Simulation summary

nickel titanium telluride (NiTi2Te4) [C2/m] / DFT (r2SCAN) / mean atomic volume 23.0 Å³ per atom
L12 Ni3Fe [Pm-3m] / PET-OMat-S (machine-learned potential) / Hill shear modulus 95.16 GPa / VRH Young's modulus 238.5 GPa / C11 237.9 GPa / C12 122.8 GPa / C44 133.3 GPa / Poisson's ratio (Voigt–Reuss–Hill average) 0.253; vs experimental value: C11 = 250.8 GPa (rectangular parallelepiped resonance), C12 = 148 GPa (298 K), C44 = 124 GPa (298 K)
cesium potassium rubidium telluride (Cs3KRb2Te6) [Imm2] / hybrid DFT (HSE06) / calculated lowest direct band-gap energy E_dir 1.995 eV
intermetallic CrIr [P4/mmm] / DFT (r2SCAN) (remark: doubtful: a missing or small moment may come from starting with too little spin, or none) / K_0 336 GPa
intermetallic Mn3NbZn8 [P3m1], at a pressure of 15 GPa / DFT-LDA (remark: doubtful: the result may owe much to the strain of another method's geometry) / magnetic moment 0.59 μB/atom
Cd3ZnSe4 [C2/m] / SG4 (remark: doubtful: the gap is so narrow that the bands may be crossed or inverted) / calculated electronic band gap 0.06 eV
C2H6N10O2 [P-1] / HSE06+D3 / calculated electronic band gap 4.70 eV
AgSbS2 [R-3m] / PET-OMat-S (machine-learned potential) / formation enthalpy -0.14 eV/atom; vs experimental value: AgSbS2 (phase not stated): formation enthalpy = -103 kJ/mol (298 K, EMF)
intermetallic Ta4TiNbFe2 [P4/mmm] / DFT (PBEsol) (remark: doubtful) / E_MCA (positive: easy axis, negative: easy plane) -0.040 meV/atom / volumetric magnetocrystalline anisotropy K_mc (positive for easy axis, negative for easy plane) -0.411 MJ/m³
IrSi4O10 [P4/ncc], keeping the CoSi4O10 lattice / rVV10 (remark: doubtful: two programs disagree under rVV10) / max. atomic spin moment m_s 1.415 μ_B
CoGe2 [Cmce] / vdW-DF2 (remark: doubtful: it includes the strain energy of another functional's geometry) / formation enthalpy 0.21 eV/atom
Co4N [Pm-3m] / DFT (r2SCAN) / C44 40.23 GPa / max. atomic spin moment m_s 2.087 μ_B / Poisson's ratio (Voigt–Reuss–Hill average) 0.363 / longitudinal acoustic velocity (polycrystalline average) 6.317 km s⁻¹ / transverse acoustic velocity v_T in polycrystalline form 2.933 km s⁻¹ / θ_D^el 453.5 K; vs experimental value: Co4N (Pm-3m): ordered moment = 1.48 μB (film, for Co, 300 K, XMCD)
C6H9N5Pd [P-1], at a pressure of 4 GPa / HSE06+D3(BJ) (remark: doubtful) / directional harmonic mean hole mass ⟨1/m_h*⟩⁻¹ 2.536 m_e
GeSi6C6Sn [R3m] / DFT (r2SCAN) / D(E) averaged from about 0.4 eV below to about 0.4 eV above E_F 0.092 states/eV per atom
zirconium chromium indium carbide (Zr3CrIn2C2) [P3m1] / SevenNet-l3i5 (machine-learned potential) / formation enthalpy -0.50 eV/atom
Al4Si2SeS [Aem2] / PET-OMAD-S (machine-learned potential) / mean atomic volume 22.4 Å³ per atom
SnGe2S4Te2 [Cm] / hybrid DFT (HSE06) (remark: doubtful: it includes the strain energy of another functional's geometry) / formation enthalpy -0.11 eV/atom
S [P2_1/c] / PET-OMat-S+D3(BJ) (machine-learned potential) / mean atomic volume 23.2 Å³ per atom; vs experimental value: volume = 24.30 Å³/atom (diffraction)
C9H11ClN2O [P-1], at 1 GPa / r2SCAN+D3(BJ) (remark: doubtful) / average electron effective mass 4.98 m_e
magnesium zinc germanide (MgZnGe) [P6_3/mmc] / optB88-vdW / mean atomic volume 19.2 Å³ per atom
Fe5Pt4 [I4/mmm], spins ferromagnetic / TM / magnetic moment 1.74 μB/atom
ordered Hg0.2Mg0.8S [I-4] / SevenNet-0 (machine-learned potential) / mean atomic volume 23.9 Å³ per atom
Zn2Cd3SSe4 [Imm2] / PET-MAD-S 1.6+D3(BJ) (machine-learned potential) / lowest optical-branch frequency at the BZ center (negative for an imaginary mode) 36.60 cm-1
lead oxide (PbO) [F-43m] / ωB97X / calculated lowest direct band-gap energy E_dir 5.164 eV; vs experimental value: PbO (P4/nmm): smallest direct gap = 2.84 eV (300 K, optical absorption)
magnesium lanthanum aluminum oxide (MgLaAlO4) [Aem2] / MS2 (remark: doubtful: it includes the strain energy of another functional's geometry) / formation enthalpy -3.07 eV/atom
KOsAlH6 [P312] / TASK (remark: doubtful) / directional harmonic mean hole mass ⟨1/m_h*⟩⁻¹ 5.152 m_e
CdHg2S2Se [R3m] / DFT (r2SCAN) / K_0 56 GPa
Sr2TaNbN2O4 [P4cc] / DFT (r2SCAN) / average electron effective mass 0.58 m_e
Li2In2SiS6 [Cc] / DFT (PBEsol) / Hill shear modulus 16.88 GPa / VRH Young's modulus 42.27 GPa / Poisson's ratio (Voigt–Reuss–Hill average) 0.252 / longitudinal acoustic velocity (polycrystalline average) 3.967 km s⁻¹ / transverse acoustic velocity v_T in polycrystalline form 2.284 km s⁻¹
Gd2CN2O2 [P-3m1] / revPBE0 / max. atomic spin moment m_s 6.840 μ_B
GaIn3N2Sb2 [Pm], +2.4% uniaxial strain along [001], other dimensions held / hybrid DFT (HSE06) (remark: doubtful: the average over energy may be far from the value at the Fermi level itself, and can even change the other way) / D(E) averaged from about 0.2 eV below to about 0.2 eV above E_F 0.248 states/eV per atom
intermetallic MnFe6Co [P4/mmm], under uniaxial strain of +0.75% in the [001] direction / SevenNet-l3i5 (machine-learned potential) / strain-induced change in total energy 0.068 meV/atom / σ (uniaxial, tension positive) 0.232 GPa